[GLLB-SC] Cu2SiSe3 [Cc]: calculated band gap = 1.31 eV
[PET-OMat-S (machine-learned potential)] Ag2CuSnS4 [No. 121]: shear modulus (Hill average) = 17.01 GPa, Young's modulus (Hill average) = 46.52 GPa, elastic constant C11 = 67.30 GPa, elastic constant C12 = 50.53 GPa, elastic constant C13 = 53.52 GPa, elastic constant C33 = 82.35 GPa
[DFT-r2SCAN] Ta4SnC2As [No. 187]: bulk modulus = 202 GPa
[DFT-HSE06] In2SnN [No. 194]: density of states within about 0.2 eV of the Fermi level = 0.408 states/eV per atom
[rVV10] C4H5BrClN3 [P-1], at 0.5 GPa: volume = 11.4 Å³ per atom [experimental value: C4H5BrClN3 (P-1) at ambient pressure: volume 11.97 Å³/atom (158 K, diffraction)]
[DFT-r2SCAN] Mg4SSe2Te [C222], +0.8% uniaxial strain along [001]: volume = 26.9 Å³ per atom
[r2SCAN+rVV10] rhombohedral BiFeO3, +1.8% shear strain between [0001] and [11-20]: calculated smallest direct gap = 1.915 eV
[MGGAC] PtCo2Ni2Si10 [R3m], at 3 GPa: calculated band gap = 0.00 eV
[DFT-HSE06] CuAlSTe [No. 40]: energy relative to the I212121 order = 46.32 meV/atom
[PET-OMat-S (machine-learned potential)] Ta2Co2Al [P4/mbm], +3% biaxial strain in the (001) plane, other dimensions held: energy relative to the unstrained cell = 31.68 meV/atom, mean in-plane stress, positive in tension = 11.05 GPa
[MACE-MPA-0 (machine-learned potential)] PtCoNi4 [No. 47]: shear modulus (Hill average) = 98.35 GPa, Young's modulus (Hill average) = 256.5 GPa, Poisson's ratio (Hill average) = 0.304, longitudinal speed of sound in a polycrystal = 5.537 km/s, transverse speed of sound in a polycrystal = 2.938 km/s, elastic Debye temperature = 428.5 K
[vdW-DF-cx] alpha-Ga2O3, +2.4% biaxial strain in the (10-10) plane: calculated band gap = 2.36 eV [experimental value: unstrained Ga2O3 (α, corundum, R-3c): band gap 5.1 eV]
[mTASK] Eu2H3I [P-3m1]: largest spin moment on one atom = 6.751 μB
[DFT-HSE06] Au4BSi [No. 12]: calculated band gap = 0.00 eV
[DFT-r2SCAN] Ta2CoSi2 [No. 127]: elastic constant C33 = 262.3 GPa, elastic constant C44 = 123.3 GPa, Poisson's ratio (Hill average) = 0.309, longitudinal speed of sound in a polycrystal = 5.641 km/s, transverse speed of sound in a polycrystal = 2.966 km/s, elastic Debye temperature = 409.4 K
[rVV10] SiSe2 [No. 164], +2.25% biaxial strain in the (0001) plane, other dimensions held (remark: doubtful: the gap is so narrow that the bands may be inverted): hole mass (harmonic mean over directions) = 0.848 m_e
[DFT-PBEsol] ordered TiSi0.5Ge0.5 [No. 12], +0.5% biaxial strain in the (100) plane: volume = 15.0 Å³ per atom
[DFT-HSE06] Li2InGaSe2Te2 [No. 1]: density = 4.542 g/cm³, mean distance to the nearest neighbour = 2.528 Å, lattice constant a = 7.388 Å, lattice constant b = 7.411 Å, lattice constant c = 8.686 Å
[DFT-PBEsol] NiPtSi2 [No. 26]: bulk modulus = 191 GPa
[DFT-r2SCAN] VPt3Zn2 [No. 123], -1.6% biaxial strain in the (001) plane: lattice constant a = 2.741 Å, lattice constant c = 11.17 Å, density = 15.18 g/cm³, mean distance to the nearest neighbour = 2.668 Å, shortest distance from Pt to its first shell of neighbours = 2.666 Å, longest distance from Pt to its first shell of neighbours = 2.741 Å
[GFN1-xTB (tight binding)] Pb4SSe2Te [No. 160], R3m order with 10% unlike pairs: energy relative to the R3m order with 20% unlike pairs = 3.772 meV/atom
[PET-OMat-S (machine-learned potential)] SrMnInP [No. 129]: energy of formation = -0.55 eV per atom
[DFT-r2SCAN] Co4IrAl5 [No. 123] (remark: doubtful: the cells may be in different spin or electronic states, so their differences needn't come from the stated change): energy of formation = -0.67 eV per atom
[DFT-PBEsol] RuNi3 [No. 221], on the lattice of RuPd3: elastic Debye temperature = 308.7 K